PBEsol predicts that orthorhombic PbZn2O3 (Immm, No. 71) (at 2.5 GPa) has a CBM effective mass of 0.92 m_0.
PBEsol+SOC gives trigonal PbMoF6 (P312, No. 149) a magnetic moment per atom of 0.25 μ_B/atom.
r2SCAN gives trigonal Pb4Sn2SeTe5 (P3m1, No. 156) (remark: doubtful: it includes the strain energy of another functional's geometry) a ΔE_f of -0.43 eV/atom.
HSE06 predicts that trigonal Mg4Hg4S7Se (P3m1, No. 156) has a ΔE_f of -0.86 eV/atom.
r²SCAN+SOC predicts that tetragonal Ba5SrLa2In8 (I4/mmm, No. 139) has an electronic DOS in a window of about ±0.4 eV centered on the Fermi energy of 0.633 states/eV per atom.
AK13 predicts that cubic SrMnGa3 (Pm-3m, No. 221) has a highest spin moment of any atom of 2.497 μ_B.
In experiments on BaSiO3 (amorphous), the formation enthalpy is -376 kcal/mol (298 K, glassy). MS2 predicts that cubic perovskite barium metasilicate has a ΔE_f of -2.49 eV/atom.
PBEsol predicts that monoclinic K2Li2HfS4 (C2/m, No. 12) (on the lattice of K2Li2HfSe4) (remark: doubtful) has a hole effective mass (harmonic mean over directions) of 0.723 m_0.
LDA predicts that monoclinic MnFe2PtNi2 (C2/m, No. 12) has a calculated band-gap energy of 0.00 eV.
Experiment gives unstrained MgSiN2 (Pna21) a band gap of 5.6 eV (X-ray emission and absorption). PBEsol gives chalcopyrite magnesium silicon nitride (-1.2% biaxial strain in the (001) plane) a calculated band-gap energy of 3.32 eV.
When Ca3SiO (Imma) is measured, a = 6.668, b = 9.43, c = 6.668 Å (single crystal, 295 K, single-crystal XRD, on the paper's own axes). r2SCAN predicts that orthorhombic Ca3SiO (Imma, No. 74) has a lattice parameter a of 6.651 Å, a lattice parameter b of 9.409 Å, a unit-cell edge length c of 6.676 Å, a theoretical density of 2.613 g cm⁻³ and an average nearest-neighbour interatomic distance of 2.509 Å.
rMS-RPBEl gives cubic perovskite SrTaO3 (Pm-3m, No. 221) a V/N of 13.4 Å3/atom.
BLYP predicts that Sn3Ge5S8 (Cm) (Cm order with 12% unlike pairs) (remark: doubtful: it includes the strain energy of another functional's geometry) has a ΔE_f of -0.29 eV/atom.
r2SCAN predicts that tetragonal Nb2RuCo3Si4 (P-4m2, No. 115) (at 15 GPa) has a lattice parameter a of 3.749 Å, a unit-cell edge length c of 8.813 Å, a theoretical density of 7.722 g cm⁻³, an average nearest-neighbour interatomic distance of 2.284 Å and a Co-site bond distance averaged over the first neighbor shell of 2.401 Å.
PBEsol gives monoclinic Sr4Al2Ge2AsP (Pm, No. 6) (remark: doubtful) a 589 nm extinction coefficient of 2.260.
HSE06 predicts that rhombohedral V6AgSe8 (R-3, No. 148) has an electronic DOS in a window of about ±0.4 eV centered on the Fermi energy of 0.372 states/eV per atom.